Benchmark for Sr3ZnRhO6 (R-3c)

Volume: calculated: r²SCAN 13.43 Å³/atom | experiment: 13.48 Å³/atom (diffraction)